Calculated properties

1. GeSSe [P3m1, No. 156]: PBE+D3(BJ) elastic constant C33 32.86 GPa, elastic constant C44 11.48 GPa
2. Sr2H2ClBr [P4mm, No. 99], under 16 GPa: PET-OMAD-S (machine-learned potential) volume 16 Å³/atom
3. ordered Zr0.5Ti0.5Si [Pmn21, No. 31], under biaxial strain of -1% in the (010) plane: optB88-vdW density of states within about 0.2 eV of the Fermi level 0.308 states/eV per atom
4. GeS, ultrathin sheet, in-plane ε_xx = ε_yy = +1%: DFT (PBEsol) (remark: doubtful: it relaxed to a cell whose proportions differ from the given one's by over 8%) ionization energy 4.7 eV
5. SrMg2Bi2 [P-3m1, No. 164], keeping the BaMg2Bi2 lattice: HSE06@PBE calculated smallest direct gap 0.774 eV
6. Ba4BiSb [Cmcm, No. 63]: DFT (PBE) formation energy -0.8 eV/atom
7. TiSi4C5 [R3m, No. 160]: DFT (PBEsol) formation energy -0.2 eV/atom
8. PbSiGe2 [P3m1, No. 156], keeping the SnSiGe2 lattice: DFT (PBEsol) density of states within about 0.2 eV of the Fermi level 0.186 states/eV per atom
9. NbNO [I41md]: LDA (VWN) calculated band gap 1.1 eV; vs measured: NbNO (P21/c): band gap 2.1 eV (film)
10. ZrSiSe4 [P-4m2, No. 115], under 0.5 GPa: DFT (r2SCAN) density of states within about 0.2 eV of the Fermi level 0.156 states/eV per atom
11. LaV6Sn5 [R-3m]: DFT (PBE) formation energy -0.2 eV/atom
12. Si5C3Ge2 [Cm, No. 8]: DFT (PBEsol) shortest distance from C to its first shell of neighbours 1.878 Å, longest distance from C to its first shell of neighbours 1.922 Å
13. MnVO4 [Pmn21]: DFT (PBE) longest distance from V to its first shell of neighbours 1.997 Å
14. TaMo2N3 [P-3m1]: DFT (PBEsol) density 11.33 g/cm³, mean distance to the nearest neighbour 2.157 Å, lattice constant a 3.096 Å, lattice constant c 7.325 Å, mean distance from the Mo site to its 6 nearest neighbours 2.173 Å
15. W4FeNiB4 [C2/m, No. 12]: DFT (r2SCAN) (remark: doubtful: it includes the strain energy of another functional's geometry) formation energy -0.4 eV/atom
16. fluorite-type CoSi2 [Fm-3m, No. 225], under biaxial strain of -1.2% in the (001) plane: DFT (PBE) (remark: without LO-TO splitting) highest zone-center phonon frequency 339 cm-1
17. ordered Cs0.5Rb0.5AlBr0.5Cl2.5 [Imm2, No. 44]: PBE+D3 calculated smallest direct gap 2.184 eV
18. Ta2NbPO10 [Pmm2]: DFT (PBE) (remark: doubtful: it includes the strain energy of another functional's geometry) formation energy -2.3 eV/atom
19. CaMnBi2 [P4/nmm, No. 129], under +4.5% shear between [110] and [001]: PW91 (remark: not the ground state) density of states within about 0.2 eV of the Fermi level 0.693 states/eV per atom, spin polarisation near the Fermi level -25.60 %, largest spin moment on one atom 4.054 μB, energy relative to the unstrained cell 3.417 meV/atom, shear stress 0.856 GPa; vs measured: unstrained CaMnBi2 (P4/nmm): ordered moment 3.68 μB (single crystal, for Mn, 50 K, single-crystal neutron diffraction)
20. In3Ga2AsSb4 [R3m], -2.4% biaxial strain in the (0001) plane, other dimensions held: MACE-MPA-0 (machine-learned potential) energy relative to the unstrained cell 13.09 meV/atom, mean in-plane stress, positive in tension -2.793 GPa
21. beta-Si3N4, biaxially strained by -2.25% in the (10-10) plane, cell otherwise fixed: DFT (PBEsol) (remark: doubtful) mean electron effective mass 0.66 m_e; vs measured: Si3N4 (amorphous): electron mass 0.5 m_e (film, approximate value)
22. InAl2As3 [P3m1, No. 156]: PET-MAD-S 1.6 (machine-learned potential) bulk modulus 64 GPa
23. SnZnTe2 [P-6m2, No. 187]: rev-vdW-DF2 calculated band gap 0.0 eV
24. WTaS2Te2 [P3m1, No. 156]: PBE+D3(BJ) formation energy -0.6 eV/atom
25. MnNi3 [Pm-3m], -0.8% biaxial strain in the (110) plane: MEAM (force field) energy relative to the unstrained cell 1.377 meV/atom, mean in-plane stress, positive in tension -2.457 GPa
26. TiTaCo2 [P4/mmm]: PET-OMat-S (machine-learned potential) shear modulus (Hill average) 61.30 GPa, Young's modulus (Hill average) 166.0 GPa, elastic constant C11 262.8 GPa, elastic constant C12 142.1 GPa, elastic constant C13 154.7 GPa, elastic constant C33 283.8 GPa
27. SnSe, ultrathin sheet: DFT (LDA) (remark: doubtful) electron affinity 4.1 eV
28. K2MnF4 [I4/mmm], +1.5% uniaxial strain along [110]: rev-vdW-DF2+U largest spin moment on one atom 4.638 μB; vs measured: unstrained K2MnF4 (K2NiF4 type, I4/mmm): ordered moment 4.54 μB (single crystal, for Mn, 4.2 K, neutron scattering)
29. PdAu [R-3m], +2.4% biaxial strain in the (0001) plane, other dimensions held: EAM (force field) energy relative to the unstrained cell 20.01 meV/atom, mean in-plane stress, positive in tension 7.864 GPa
30. HfSi5C6 [P3m1, No. 156]: DFT (PBEsol) calculated smallest direct gap 1.244 eV
31. MoSeS [P-6m2, No. 187], under biaxial strain of -0.75% in the (0001) plane: DFT (LDA) hole mass (harmonic mean over directions) 0.898 m_e
32. ordered InP0.8As0.2 [I-4m2, No. 119]: WC hole mass (harmonic mean over directions) 0.084 m_e